DFT results

| Crystal | Space group | System | Theory | Result | experiment |
|---|---|---|---|---|---|
| diamond (C) | - | - | BEEF-vdW | isotropic shear modulus 524 GPa; E (polycrystalline average) 1117 GPa; polycrystalline Poisson's ratio ν 0.0667; C$_{11}$ 1058 GPa; C$_{12}$ 116 GPa; C$_{13}$ 116 GPa | shear modulus 535.7 GPa (295 K, Voigt-Reuss-Hill average of measured elastic constants), Young's modulus 1000 GPa (diamond, 298 K), Poisson's ratio 0.07 (diamond, CVD), C11 1076 GPa (diamond, single crystal, 293 K, ultrasonic), C12 125 GPa (cubic, single crystal) |
| orthorhombic BiSeI | Pnma | - | DFT-r2SCAN | lattice parameter along the a axis 8.969 Å; lattice parameter b 4.256 Å; c lattice constant 11.030 Å | a = 8.697, b = 4.221, c = 10.574 Å (293 K, diffraction, on the paper's own axes) |
| XA-type Fe$_{2}$CoSi | - | - | BEEF-vdW | spin magnetic moment of Fe 2.70 μB; spin magnetic moment of Co 1.08 μB | - |
| beta-K2SO4-type Ba$_{2}$SiO$_{4}$ | - | with r2SCAN cell and atomic positions | G0W0 from r2SCAN | theoretical minimum direct band gap 7.47 eV | - |
| Nb | - | - | PBE+D3 | isotropic shear modulus 30.2 GPa; E (polycrystalline average) 85.8 GPa; polycrystalline Poisson's ratio ν 0.422; C$_{11}$ 265 GPa; C$_{12}$ 142 GPa; C$_{13}$ 142 GPa | shear modulus 38.2 GPa (polycrystal, 293 K, compact niobium), Young's modulus 104 GPa (298 K, dynamic impact), Poisson's ratio 0.39 (298 K), C11 247 GPa (single crystal, 300 K), C12 134 GPa |
| orthorhombic AgCd$_{2}$GaS$_{4}$ | Pmn2$_{1}$ | with r2SCAN cell and atomic positions | r2SCANh | theoretical bandgap 2.21 eV | optical gap 2.15 eV (orthorhombic, 300 K) |
| cristobalite-type BPO$_{4}$ | I$\bar{4}$ | - | rev-vdW-DF2 | lattice parameter along the a axis 4.337 Å; c lattice constant 6.690 Å | a = 4.345, c = 6.641 Å (low-cristobalite type, 298 K, powder XRD) |
| Heusler Rh$_{2}$MnSn | Fm$\bar{3}$m | - | r2SCAN+rVV10 | E$_{coh}$ 5.26 eV per atom | - |
| orthorhombic SbF$_{3}$ | Ama2 | - | r2SCANh | lattice parameter along the a axis 7.203 Å; lattice parameter b 7.435 Å; c lattice constant 4.899 Å | a = 7.26, b = 7.46, c = 4.95 Å (single crystal, single-crystal diffraction, on the paper's own axes) |
| orthorhombic Tl$_{3}$PS$_{4}$ | Pnma | - | r2SCAN+D3 | volume 26.7 Å^3/atom | volume 26.53 Å³/atom (diffraction) |
| Ba2V4Te3O18 | C2/c | - | DFT-HSE06 | lattice parameter along the a axis 19.978 Å; lattice parameter b 5.781 Å; c lattice constant 14.867 Å; lattice angle β 99.24 deg | - |
| Hf$_{2}$SnC MAX phase | P6$_{3}$/mmc | - | optB86b-vdW | C$_{33}$ 258 GPa; C$_{44}$ 103 GPa; C$_{66}$ 91.7 GPa | - |